Benchmark for C2H5ClZn (Pbca)

Volume: calculated: r²SCAN+rVV10 10.71 Å³/atom | experiment: 11.48 Å³/atom (140 K, diffraction)